Computed values

compound; space group; case; functional; remark; result; experiment
In3P2As; Imm2; -; PET-OMAD-S (machine-learned potential); -; volume 26 Å³/atom; -
ScInW2N6; Pm; -3% biaxial strain in the (100) plane, other dimensions held; r²SCAN; -; calculated smallest direct gap 1.855 eV; -
RbAsS2; Cc; +1% isotropic strain within the (010) plane; LDA; -; calculated smallest direct gap 1.919 eV; -
Hf3S2Se2Te2; P3m1; -; rev-vdW-DF2; doubtful: it includes the strain energy of another functional's geometry; formation energy -1.3 eV/atom; -
HfVW; P4/nmm; -; HSE; -; density of states within about 0.2 eV of the Fermi level 0.834 states/eV per atom; -
Sr2BN2Br; R-3m; -; PET-OMat-S (machine-learned potential); -; "mean lattice thermal conductivity at 300 K 3.964 W/(m K); lattice thermal conductivity across the c axis at 300 K 4.858 W/(m K); lattice thermal conductivity along the c axis at 300 K 2.175 W/(m K); mean lattice thermal conductivity at 300 K with a single isotope of each element 4.001 W/(m K)"; -
BaCa3Al8; P3m1; -; GGA-PBEsol; without LO-TO splitting; highest zone-center phonon 310 cm-1; -
CdZn2S2Se; C222; +1% isotropic strain within the (001) plane; r²SCAN; -; lowest optical phonon at the zone centre (negative if imaginary) 30.15 cm⁻¹; -
Y3PdIn2Al3; P-62m; -; r²SCAN; -; "resistivity from phonons at 300 K (in the basal plane) 26.79 μΩ cm; resistivity from phonons at 300 K (along c) 40.78 μΩ cm; electron-phonon coupling constant λ 0.205; electrons' mean free path at 300 K 10.74 nm"; -
RuAsTe; P21/c; -; r²SCAN; -; mean distance from the Te site to its 4 nearest neighbours 2.612 Å; -
CaMg2Al2; I4/mmm; -; HSE; -; calculated band gap 0.0 eV; -
CaTiZnGa; F-43m; with the lattice vectors of CaScZnGa; r²SCAN; -; "density of states within about 0.2 eV of the Fermi level 0.698 states/eV per atom; mean Fermi velocity 2.683 10⁵ m/s; spin polarisation near the Fermi level 58.72 %; largest spin moment on one atom 1.239 μB; Drude plasma energy (mean over directions) 3.202 eV; resistivity times mean free path, ρλ (mean over directions) 28.11 10⁻¹⁶ Ω m²"; -
T′-lanthanum copper oxide; -; +1% isotropic strain within the (110) plane; r²SCAN+D4; -; "density of states within about 0.2 eV of the Fermi level 0.107 states/eV per atom; energy relative to the unstrained cell 2.584 meV/atom; mean in-plane stress, positive in tension 2.862 GPa"; -
ScGaWO6; P-31c; -; HSE; -; highest zone-centre vibration of the computed cell 841.4 cm⁻¹; -
CsRb2P; Fm-3m; -; PBEsol+D3(BJ); -; "elastic constant C44 16.24 GPa; Poisson's ratio (Hill average) 0.284; longitudinal speed of sound in a polycrystal 2.786 km/s; transverse speed of sound in a polycrystal 1.530 km/s; elastic Debye temperature 158.2 K"; -
Mg2SiGeN4; Pc; -; PET-MAD-S 1.6 (machine-learned potential); -; "shear modulus (Hill average) 101.4 GPa; Young's modulus (Hill average) 252.9 GPa; highest zone-centre vibration of the computed cell 879.8 cm⁻¹; energy of mixing from MgSiN2 and MgGeN2 in the Pna21 structure 0.732 meV/atom; Poisson's ratio (Hill average) 0.247; longitudinal speed of sound in a polycrystal 8.899 km/s"; -
HfNbAsP; P-6m2; -; r²SCAN; -; "density 8.743 g/cm³; mean distance to the nearest neighbour 2.558 Å; lattice constant a 3.689 Å; lattice constant c 12.16 Å; mean distance from the Nb site to its 6 nearest neighbours 2.600 Å"; -
RuMo3C2N2; P-3m1; -; MACE-MPA-0 (machine-learned potential); without LO-TO splitting; highest zone-center phonon 546 cm-1; -
SrZn2Al2; I4/mmm; -; MS-PBEl; -; density of states within about 0.2 eV of the Fermi level 0.354 states/eV per atom; -
Sr2Pd; Fm-3m; -; rev-vdW-DF2; -; volume 34 Å³/atom; -
RbIO3; Pmn21; -; MACE-MPA-0 (machine-learned potential); -; formation energy -1.2 eV/atom; -
BeCdSn2As4; I-4; -; GGA-PBEsol; without LO-TO splitting; highest zone-center phonon 489 cm-1; -
LaLiAuAg; R3m; with the lattice vectors of LaPdAuAg; GGA-PBEsol; -; "density of states within about 0.2 eV of the Fermi level 0.892 states/eV per atom; mean Fermi velocity 2.564 10⁵ m/s; Drude plasma energy (mean over directions) 2.920 eV; Drude plasma energy (in the basal plane) 3.155 eV; Drude plasma energy (along c) 2.382 eV; resistivity times mean free path, ρλ (mean over directions) 18.82 10⁻¹⁶ Ω m²"; -
1T-titanium(IV) selenide; -; +2.4% uniaxial deformation along [1-100], cell otherwise fixed; r²SCAN+D3(BJ); -; calculated band gap 0.0 eV; unstrained TiSe2 (1T, normal state (1x1x1), P-3m1): band gap = 0.08 eV (300 K, ARPES)